DFT results

Formula  Symmetry  System  Theory  Remark  Maximum zone-center phonon frequency (no LO-TO splitting) [1/cm]  lab value
BiTeCl  P6₃mc, #186  -  PET-MAD-S 1.6+D3(BJ) (machine-learned potential)  without LO-TO splitting  194  -
Zn₃CdSnSiO₈  R3m, #160  -  MACE-MPA-0 (machine-learned potential)  without LO-TO splitting  722  -
spinel ZnIn₂O₄  -  -  PBEsol  without LO-TO splitting  575  -
W₂MoS₉  Cmmm, #65  -  PET-MAD-S 1.6 (machine-learned potential)  without LO-TO splitting  449  -
CdTe  P6₄22, #181  -  LDA  without LO-TO splitting  181  CdTe (F-43m): highest zone-centre phonon = 141 cm⁻¹ (Raman scattering)
Y₃In₂N₅  R-3m, #166  -  r²SCAN  without LO-TO splitting  584  -
ZrPtS₄  C2/m, #12  -  PET-OMat-S+D3(BJ) (machine-learned potential)  without LO-TO splitting  358  -
HfGeSiN₄  Pm, #6  -  MACE-MPA-0 (machine-learned potential)  without LO-TO splitting  844  -
CoRhAl₂  P4/mmm, #123  -  PET-OMat-S (machine-learned potential)  without LO-TO splitting  403  -
zinc-blende GaSb  F-43m  -  PBE+SOC  without LO-TO splitting  210  highest zone-centre phonon = 225.6 cm⁻¹ (zinc blende, Raman scattering)
ZrSiO₄  C2/m, #12  -  PBEsol  without LO-TO splitting  1032  ZrSiO4 (zircon, tetragonal, I41/amd): highest zone-centre phonon = 1008 cm⁻¹ (Raman spectroscopy)
fluorite-type CoSi2  Fm-3m  at 3 GPa  PW91  without LO-TO splitting  338  -
InAl₄P₅  R3m, #160  -  PBEsol  without LO-TO splitting  465  -
GeSn₂N₄  Pm, #6  -  PET-OMat-S (machine-learned potential)  without LO-TO splitting  796  -
InAg₃O₂  Pmma, #51  -  PBE  without LO-TO splitting  507  -
TeMoO6  P4mm  -  r²SCAN  without LO-TO splitting  989  -
CSi3  R3m  -  PBEsol  without LO-TO splitting  706  -
GeSi3  Pmn21  +3% biaxial strain in the (010) plane  PBE  without LO-TO splitting  468  Si0.75Ge0.25 (diamond-type random alloy, Fd-3m): highest zone-centre phonon = 502 cm⁻¹ (film, 300 K, Raman scattering)
K2NiZrO4  F-43m  -  MACE-MPA-0 (machine-learned potential)  without LO-TO splitting  909  -
HfTaTi₂Si₄  Pmmm, #47  -  PET-OMat-S (machine-learned potential)  without LO-TO splitting  378  -
SiGe  P3m1, #156  +2% biaxial strain in the (10-10) plane, other dimensions held  GFN1-xTB (tight binding)  without LO-TO splitting  403  Si0.5Ge0.5 (diamond-type random alloy, Fd-3m): highest zone-centre phonon = 490 cm⁻¹ (film, 300 K, Raman scattering)
PdCo₃  Pmmm, #47  -  EAM (force field)  without LO-TO splitting  284  -
RuPt  P4/mmm, #123  -  PBE  without LO-TO splitting  202  -
MoTiN2  P4/mmm  -  PET-OMAD-S (machine-learned potential)  without LO-TO splitting  563  -
TiSiO₄  P2, #3  +1.5% uniaxial strain along [001]  PBEsol  without LO-TO splitting  1120  -
tiemannite (HgSe)  -  -1.2% biaxial strain in the (001) plane  LDA  without LO-TO splitting  143  unstrained HgSe (F-43m): highest zone-centre phonon = 133 cm⁻¹ (90 K, Raman scattering)
PdRu₃  Pm-3m, #221  -  PET-OMat-S (machine-learned potential)  without LO-TO splitting  200  -
CoAl  P2₁3, #198  -  PBEsol  without LO-TO splitting  418  -
KGeI₃  R3m, #160  -  PBEsol  without LO-TO splitting  96  -
D022 VAl₃  I4/mmm, #139  -  r²SCAN  without LO-TO splitting  401  -
rock salt PbTe  -  -  PBE  without LO-TO splitting  28  highest zone-centre phonon = 18 cm⁻¹ (rock salt, 5 K, optical spectroscopy)
rock salt LaP  Fm-3m, #225  -  PBEsol  without LO-TO splitting  166  -